Calculated properties

* tetragonal intermetallic Fe5Mn3 in I4/mmm, No. 139: r²SCAN E_form 0.19 eV atom⁻¹
* Ag2FeCuP2O8 in P-4: GGA-PBEsol lowest zone-center optical phonon frequency (negative if imaginary) 37.65 cm-1
* tetragonal carbon disulfide in P42/mnm, No. 136: rMS-RPBEl (remark: doubtful) effective mass of electrons 1.64 m_0
* hexagonal lithium peroxide in P63/mmc, No. 194: HSE unit-cell edge length a 3.120 Å, unit-cell parameter c 7.611 Å, crystallographic density D_x 2.375 g/cc, mean NN distance 1.775 Å, shortest Li nearest-neighbour distance 1.952 Å, maximum first-shell Li–neighbour separation r_max 2.137 Å; vs lab value: a = 3.183, c = 7.726 Å (diffraction), density = 2.297 g/cm³
* tetragonal intermetallic TaRh3 in I4/mmm, No. 139: GGA-PBEsol volume 14.3 Å³/atom; vs lab value: TaRh3 (Pm-3m): volume = 14.38 Å³/atom (diffraction)
* HfZr2Pt4Ge4 in Immm: BEEF-vdW D(E) averaged from about 0.4 eV below to about 0.4 eV above E_F 0.365 states/eV per atom
* orthorhombic intermetallic LiCa5Ag5Sn in Imm2, No. 44: HSE D(E) averaged from about 0.4 eV below to about 0.4 eV above E_F 0.438 states/eV per atom
* cubic Ti4Nb4W4CoCu3 in P-43m, No. 215: r²SCAN D(E) averaged from about 0.4 eV below to about 0.4 eV above E_F 0.766 states/eV per atom, spin polarisation near the Fermi level 4.62 %, largest on-site spin moment 1.546 Bohr magnetons
* hexagonal Sn2GeN in P63/mmc, No. 194: MACE-MPA-0 (machine-learned potential) B_0 59 GPa
* orthorhombic intermetallic MoRu3Ni2 in Amm2, No. 38, +1% [100] uniaxial strain: HISS theoretical bandgap energy 0.00 eV
* monoclinic zinc mercury oxide Zn5HgO6 in C2/m, No. 12: HSE theoretical bandgap energy 1.08 eV
* rhombohedral gold germanide Au5Ge in R32, No. 155: GGA-PBEsol crystallographic density D_x 17.11 g/cc, mean NN distance 2.872 Å, unit-cell edge length a 4.995 Å, unit-cell parameter c 14.24 Å, average nearest-neighbor distance at the 12-coordinate Au site 2.892 Å
* triclinic MnGa2S2Se2 in P1, No. 1: PET-OMat-S (machine-learned potential) lowest zone-center optical phonon frequency (negative if imaginary) 79.83 cm-1
* cubic intermetallic HgPd2Ag in Fm-3m, No. 225: HSE E_form -0.30 eV atom⁻¹
* tetragonal vanadium tantalum germanide VTaGe in I4/mmm, No. 139: GGA-PBEsol lowest zone-center optical phonon frequency (negative if imaginary) 101.4 cm-1
* tetragonal intermetallic Sc4IrCo in P4/mmm, No. 123: TPSS magnetic moment per atom 0.13 μB per atom